- PbBr2 (space group R-3m), sheet, 3 layers: rev-vdW-DF2 calculated band gap 2.57 eV [expt.: bulk PbBr2 (Pnma): band gap = 4.1 eV (8 K, two-photon excitation spectroscopy)]
- tripotassium phosphide (space group No. 194), (101̄1) slab, 8.9-Å-thick slab: PBE ionization potential 2.15 eV
- YScTaNbO₈ (space group No. 3): PBE (remark: doubtful: it includes the strain energy of another functional's geometry) energy of mixing from YScTa2O8 and YScNb2O8 in the P2 structure -3.531 meV/atom
- MoSSe (space group No. 8), atomically thin sheet, 2-layer stack: HSE06@PBE calculated band gap 1.59 eV [expt.: MoSSe (P3m1): optical gap = 1.68 eV (film, 1 layer, photoluminescence)]
- GaAl₃O₆ (space group No. 146), Sn incorporated on the Ga sublattice, site fraction 1/4: r2SCAN substitution energy 4.01 eV
- gallium monosulfide, neutral S on the Ga site in a sheet, supercell of 36 atoms: PBE (remark: doubtful) electron affinity 5.91 eV
- Ba2SrCaSn4O12 (space group I4/mmm): PBEsol (remark: doubtful: it includes the strain energy of another functional's geometry) energy of formation -2.26 eV per atom
- BaSi2 (space group P6/mmm), (11-20) surface, 4.1 Å film: PW91 (remark: doubtful: it includes the strain energy of another functional's geometry) surface energy 0.48 J/m²
- copper monoxide (space group No. 131), Cl incorporated on the O sublattice, 6.25% Cl-doped, under +1% (001) epitaxial strain: PBE density of states within about 0.4 eV of the Fermi level 0.599 states/eV per atom
- Li₂AgP (space group No. 194), (0001) slab, 3.8-Å-thick slab: PET-OMAD-S (machine-learned potential) surface energy 0.49 J/m²
- Na₆AsPSe₈ (space group No. 81): PET-OMAD-S (machine-learned potential) bulk modulus 21 GPa
- Ti₄MoN₅ (space group No. 12): PBEsol volume 9.4 Å³ per atom